r²SCAN run on Ti2Sn [Pnma, orthorhombic] finished: atomic volume = 18.3 Å^3/atom; vs measured: Ti2Sn (P63/mmc): volume = 17.81 Å³/atom (diffraction)
r²SCAN run on Ca6MoO8 [I4/mmm], Cu substituting for Ca, 1 in 12 (remark: doubtful: it includes the strain energy of another functional's geometry) finished: substitutional energy = 4.85 eV
r²SCAN run on ordered W0.25Mo0.75 [Pm-3n, cubic], V_W^× defect, 32-atom supercell, W-rich conditions finished: formation energy = 3.32 eV
r²SCAN run on Hf2ZrNbN4 [P4/mmm, tetragonal], V_N^× defect (next to 2 Hf, 2 Nb and 2 Zr), supercell of 32 atoms finished: average outward movement of the atoms coordinating the defect site = -0.046 Å, max. displacement of host atoms = 0.102 Å
r²SCAN run on In3AlN2P2 [P3m1, trigonal], Al_P^× defect (next to 4 In), supercell of 32 atoms finished: average outward movement of the atoms coordinating the defect site = 0.091 Å, max. displacement of host atoms = 0.195 Å
PBEsol run on cubic elpasolite Rb2NaHoF6 (remark: doubtful) finished: computed largest energy gap near the Fermi level = 0.912 eV, computed ε(lowest unoccupied) − ε(highest occupied) = 0.912 eV
r2SCAN+rVV10 run on SrCu2O4 [I41/a], Pt substituting for Cu, 1 in 8 finished: total spin magnetic moment of the cell = 1 Bohr magnetons, largest local spin magnetic moment μ_spin = 0.417 Bohr magnetons
PET-MAD-S 1.6+D3(BJ) (machine-learned potential) run on Li2YLuF8 [I-4, tetragonal] finished: Hill shear modulus = 35.09 GPa, Hill Young's modulus EH = 92.99 GPa, maximum phonon frequency at Γ (simulation cell) = 492.7 cm-1, LiYF4–LiLuF4 mixing energy (I41/a endmembers as reference) = 0.560 meV/atom, isotropic Poisson ratio (VRH) = 0.325, longitudinal acoustic velocity (polycrystalline average) = 5.123 km/s
MGGAC run on Ta4Al3 [P6/mmm, hexagonal], N_i^× defect, supercell of 28 atoms finished: density of states N(E) averaged over approximately EF ± 0.4 eV = 0.598 states/eV per atom
PBEsol run on Cs3Rb2AuSb2 [R-3m, rhombohedral] finished: atomic volume = 41.6 Å^3/atom
PBEsol run on Zr4GaN3 [P63/mmc, hexagonal] finished: density of states N(E) averaged over approximately EF ± 0.4 eV = 0.265 states/eV per atom
HSE06 run on CaZn2Al2 [P4/nmm], Sn substituting for Zn (5-fold site), 25% Sn finished: density of states N(E) averaged over approximately EF ± 0.4 eV = 0.229 states/eV per atom
r²SCAN run on La4YCu5 [P4/mmm], (110) surface, 10.0 Å film finished: surface energy σ = 0.84 J/m2
MACE-MPA-0 (machine-learned potential) run on WRu6Al5 [Cmmm] (remark: without LO-TO splitting) finished: highest optical phonon frequency at Γ = 321 cm-1
r²SCAN run on Ga4Al2PAs5 [P1, triclinic], Al_i^× defect, supercell of 24 atoms finished: max. displacement of host atoms = 2.457 Å
optB88-vdW run on MgPt2Al [I4/mmm, tetragonal], V_Pt^× defect, 32-site supercell, all Δμ = 0 relative to the elemental phases (remark: doubtful: it includes the strain energy of another functional's geometry) finished: formation energy = 1.89 eV
HSE06 run on Fe3Co3Pt2Ni2(110) slab [P4mm, tetragonal], 5.9 Å thick layer finished: density of states N(E) averaged over approximately EF ± 0.2 eV = 0.219 states/eV per atom, spin polarisation in the vicinity of the Fermi level = -29.13 %, largest local spin magnetic moment μ_spin = 3.350 Bohr magnetons
r²SCAN run on NbIrCo4 [F-43m, cubic] finished: density of states N(E) averaged over approximately EF ± 0.4 eV = 0.961 states/eV per atom, spin polarisation in the vicinity of the Fermi level = -59.77 %, largest local spin magnetic moment μ_spin = 1.946 Bohr magnetons
HSE06 run on AgCuIn4 [Cccm, orthorhombic], V_In^× defect (site 2 of 2), supercell of 36 atoms finished: density of states N(E) averaged over approximately EF ± 0.4 eV = 0.308 states/eV per atom
HSE06 run on PdAg3 [P63/mmc, hexagonal], Pt_Ag defect, substituted fraction x = 1/18 finished: substitutional energy = 0.23 eV
MACE-MPA-0 (machine-learned potential) run on Y3Pt2Ni(100) slab [P21/m, monoclinic], 10.9 Å thick layer finished: surface energy σ = 0.91 J/m2
HSE06 run on CsTlO2 [R-3m], (11-20) surface, 7.1 Å film finished: mean NN distance = 2.278 Å, extent of the slab's atomic coordinates along the surface normal = 7.169 Å, shortest interatomic distance = 2.033 Å
WC run on Ru2RhAl3 [P4/mmm] finished: density of states N(E) averaged over approximately EF ± 0.4 eV = 0.576 states/eV per atom
HSE06 run on Rb3WO3F3 [R3] finished: computed largest energy gap near the Fermi level = 6.218 eV, computed ε(lowest unoccupied) − ε(highest occupied) = 6.218 eV
optB88-vdW run on Cd2HgSSe2 [P3m1, trigonal], As_Se defect (next to 1 Cd and 3 Hg), substituted fraction x = 1/8 (remark: doubtful: it includes the strain energy of another functional's geometry) finished: substitutional energy = 1.23 eV
HISS run on BaAu2Sn [P63/mmc], Cu substituting for Au, 25% Cu finished: density of states N(E) averaged over approximately EF ± 0.4 eV = 0.309 states/eV per atom
LDA run on GeSiO4 [P-421m], neutral Si vacancy, 24-atom cell, from the pure elements (remark: doubtful: it includes the strain energy of another functional's geometry) finished: formation energy = 14.88 eV
TASK run on Te2O3F2 [P-1, triclinic], free-standing 2D crystal, 2 monolayers finished: E_vac − E_CBM = 2.68 eV
r2SCAN+SOC run on Sc2RuZn4(100) slab [P4/nmm, tetragonal], 16.7 Å thick layer (remark: doubtful: it includes the strain energy of another functional's geometry) finished: surface energy σ = 1.59 J/m2
MACE-MPA-0 (machine-learned potential) run on Ag3Al4 [R-3m, rhombohedral] finished: atomic volume = 16.8 Å^3/atom
HSE06 run on RbSbTe2(11-20) slab [R3m, rhombohedral], 6.7 Å thick layer finished: E_vac − E_CBM = 3.17 eV
LDA run on TiVRuSn(110) slab [F-43m, cubic], 6.7 Å thick layer finished: density of states N(E) averaged over approximately EF ± 0.2 eV = 1.097 states/eV per atom, spin polarisation in the vicinity of the Fermi level = 27.07 %, largest local spin magnetic moment μ_spin = 1.967 Bohr magnetons